Computed values

DFT (PBEsol) predicts that InTi2 (Cmcm, orthorhombic) has an average DOS within approximately ±0.2 eV of the Fermi level of 1.034 states/eV per atom.
GFN1-xTB (tight binding) predicts that Al4As2PSb (I-4, tetragonal) has an elastic stiffness coefficient c44 of 36.30 GPa, a Poisson's ratio (Hill) of 0.326, a calculated Vickers hardness (empirical relation) of 4.168 GPa, an aggregate compressional wave velocity VP of 5.292 km s⁻¹, a vt (polycrystal) of 2.689 km s⁻¹ and a Debye temperature (elastic) of 318.7 K.
RS-DDH gives SeSnTeZn (P63mc, hexagonal) a calculated energy band gap of 1.0 eV.
DFT-LDA gives H2Mg2O3 (P-3m1, trigonal) (uniaxial [11-20] strain of -3%) a lowest ω_opt(Γ) (< 0 if imaginary) of 86.25 1/cm.
PET-OMAD-S (machine-learned potential) predicts that Ag2La2SSe5Sr2 (C2/m, monoclinic) has an E_form of -1.5 eV per atom.
HSEsol gives KN3 (R-3m) a V/N of 20 Å3/atom. When KN3 (I4/mcm) is measured, the volume is 16.62 Å³/atom (diffraction).
HSE06 hybrid DFT predicts that NbTe (niobium monotelluride) (P63/mmc, hexagonal) has a V/N of 21 Å3/atom.
r2SCAN meta-GGA predicts that D022-Al3Mg (remark: without LO-TO splitting) has a highest-frequency Γ mode without LO–TO splitting of 318 1/cm.
r2SCAN meta-GGA gives Li2O (P42/mnm) (+1.5% uniaxial strain along [100]) (remark: doubtful: the cell isn't fully relaxed) a V/N of 9 Å3/atom. In the lab, unstrained Li2O (Fm-3m) shows a volume of 8.23 Å³/atom (diffraction).
DD-PBE0 predicts that CaCd2Rb2Te4 (C2/m, monoclinic) (lattice parameters set to Cs2CaCd2Te4 values) has a calculated energy band gap of 2.5 eV.
MACE-MPA-0 (machine-learned potential) gives La3O6Y (P3m1, trigonal) a V/N of 16 Å3/atom.
DFT (PBEsol) predicts that Cu2PtTi (P4/mmm, tetragonal) has a V/N of 13 Å3/atom.